Computed values

* BaPd2As2 [C2/m]: LDA average volume per atom 20.4 Å³ per atom
* PtS2 [P-3m1]: PBE+D3(BJ) average volume per atom 17.3 Å³ per atom [observed: volume = 18.26 Å³/atom (diffraction)]
* Cd2SeTe [P-4m2], +1% equibiaxial strain in (001): optB88-vdW average volume per atom 33.3 Å³ per atom
* In [R-3m]: revPBE average volume per atom 28.7 Å³ per atom [observed: In (I4/mmm): volume = 26.02 Å³/atom (diffraction)]
* α-AlF3 [R-3c], +3% biaxial strain in the (0001) plane: PET-OMat-S (machine-learned potential) (remark: doubtful) average volume per atom 12.2 Å³ per atom [observed: unstrained AlF3 (R-3c): volume = 10.92 Å³/atom (diffraction)]
* rock-salt PbSe [Fm-3m]: GGA-PBEsol average volume per atom 28.4 Å³ per atom [observed: volume = 28.45 Å³/atom (120 K, diffraction)]
* ScPb2TaO6 [Amm2], +1% biaxial strain in the (001) plane: r²SCAN average volume per atom 14.0 Å³ per atom
* AgTaO3 [R-3c]: GGA-PBEsol average volume per atom 12.0 Å³ per atom [observed: AgTaO3 (R3c): volume = 12.10 Å³/atom (diffraction)]